Calculated properties

Y2Ni4AlSi3 (P-4m2, #115), +0.8% (001) biaxial strain
functional: PBEsol+DMFT
largest screened d-shell local moment in the paramagnetic phase: 0.085 μB
largest instantaneous d-electron local moment: 1.002 μB
QP mass enhancement: 1.142

SnGe4Se4Te (R3m, #160)
functional: r2SCAN+rVV10
theoretical band gap: 0.30 eV

SrCuIn3 (I4mm, #107)
functional: DFT (PBEsol)
incompressibility: 54 GPa

Ni2GeSi (P21/m), -1% biaxial strain in the (001) plane
functional: r2SCAN meta-GGA
V/N: 12.5 Å^3/atom

BaLaNSe (Pca21, #29)
functional: HSE06 hybrid DFT
theoretical band gap: 2.14 eV

WTiS2Se2 (P-6m2, #187), +1.2% (0001) biaxial strain
functional: r2SCAN+D3(BJ)
remark: doubtful: the average over energy may be far from the value at the Fermi level itself, and can even change the other way
density of states within about 0.2 eV of the Fermi energy: 0.462 states/eV per atom

Zr4PtIn2Ga (I4/mmm, #139)
functional: r2SCAN+SOC
density of states within about 0.4 eV of the Fermi energy: 0.665 states/eV per atom

Au3Cu2 (P-3m1, #164), under uniaxial strain of +2.4% in the [11-20] direction
functional: EAM (force field)
E_strain: 0.275 meV/atom
σ (uniaxial, tension positive): 0.402 GPa

hexagonal beta-CuCNS, -4.5% [11-20] uniaxial strain, lateral dimensions fixed
functional: HSE06 hybrid DFT
average nearest-neighbor distance: 1.471 Å
d_min(C–first shell): 1.160 Å
longest C bond length in the first coordination shell: 1.160 Å

BaSc2FeO6 (R-3, #148)
functional: r2SCAN meta-GGA
magnetization M: 0.20 μ_B/atom

AgHf2N3 (P-3m1, #164)
functional: PET-OMAD-S+D3(BJ) (machine-learned potential)
remark: doubtful: the cell is unstable against strain in DFT
C11: 348.9 GPa
C12: 157.6 GPa
C13: 110.2 GPa
C33: 227.8 GPa
C44: -63.05 GPa

V3Se4 (P-1, #2)
functional: DFT (PBEsol)
longest Se bond length in the first coordination shell: 2.677 Å

MgHg2S3 (Cc, #9), +2.4% [010] uniaxial strain, lateral dimensions fixed
functional: HSE06 hybrid DFT
theoretical smallest valence-to-conduction band gap at the same k-point: 1.554 eV
E_strain: 3.916 meV/atom
σ (uniaxial, tension positive): 2.098 GPa

AlIrLi2 (I4/mmm)
functional: PET-OMat-S (machine-learned potential)
C11: 99.27 GPa
C12: 144.4 GPa
C13: 50.31 GPa
C33: 91.31 GPa
C44: 35.10 GPa

CuAlOTe (P4/nmm, #129)
functional: SevenNet-l3i5 (machine-learned potential)
frequency of the lowest Γ-point optical mode (negative values denote imaginary frequencies): -74.89 cm⁻¹

AlB4N5 (I-4m2, #119), -0.5% (100) biaxial strain
functional: PET-MAD-S 1.6+D3(BJ) (machine-learned potential)
V/N: 6.6 Å^3/atom

C12H4F4Br2O2 (P-1, #2)
functional: rVV10
V/N: 12.7 Å^3/atom

Cd5BeSSe5 (P3m1)
functional: PET-MAD-S 1.6 (machine-learned potential)
remark: without LO-TO splitting
highest-frequency Γ mode without LO–TO splitting: 546 cm⁻¹

ZnS (P63mc, #186), under uniaxial strain of +1.2% in the [11-20] direction
functional: PET-OMAD-S (machine-learned potential)
V/N: 19.3 Å^3/atom
measured: unstrained ZnS (10-layer polytype, P63mc): volume 19.76 Å³/atom (diffraction)

Si13C (Imm2, #44), under 20 GPa pressure
functional: BLYP
theoretical band gap: 0.00 eV

Co3Al4 (I4/mmm, #139), +1.5% (001) biaxial strain
functional: DFT (PBEsol)
remark: doubtful
E_MAE (easy axis > 0): -0.070 meV/atom

Mg3P2O8 (Cmce, #64)
functional: PET-OMat-S (machine-learned potential)
incompressibility: 124 GPa
measured: Mg3P2O8 (chopinite (Mg-sarcopside), Mg3P2O8-II, P21/c): bulk modulus 81.6 GPa (powder, 300 K, synchrotron energy-dispersive XRD)

Rb3KIn4P4H4 (R3m, #160)
functional: HSE06 hybrid DFT
V/N: 24.7 Å^3/atom

HfZrCu2Ga2 (P-6m2, #187), P-6m2 ordered phase, 25% dissimilar pairs
functional: HISS
density of states within about 0.4 eV of the Fermi energy: 0.341 states/eV per atom

B5PAs4 (R3m, #160)
functional: GFN1-xTB (tight binding)
theoretical smallest valence-to-conduction band gap at the same k-point: 2.654 eV

RbAgSiF6 (P312, #149)
functional: RPA@r2SCAN
remark: doubtful: it includes the strain energy of another functional's geometry
ΔH_f: -2.86 eV/atom

HfTi2SnS8 (P3m1, #156)
functional: HSE06+D3
V/N: 21.6 Å^3/atom

ScGaB2O6 (R-3, #148)
functional: MS2
electron band mass: 1.67 mₑ

Cs2TiF2I4 (C2/m, #12)
functional: MN15-L
theoretical band gap: 1.25 eV

LaInTeSe (Pm, #6)
functional: HSE06 hybrid DFT
theoretical smallest valence-to-conduction band gap at the same k-point: 0.758 eV

MgCdHg4S6 (Cm, #8)
functional: DFT (PBEsol)
V/N: 24.9 Å^3/atom

MgNi2Te3 (P6322, #182), -0.8% (0001) biaxial strain
functional: HSE06 hybrid DFT
density of states within about 0.4 eV of the Fermi energy: 0.418 states/eV per atom
E_strain: 0.942 meV/atom
average in-plane stress (σ_xx + σ_yy)/2 (tensile > 0): -0.887 GPa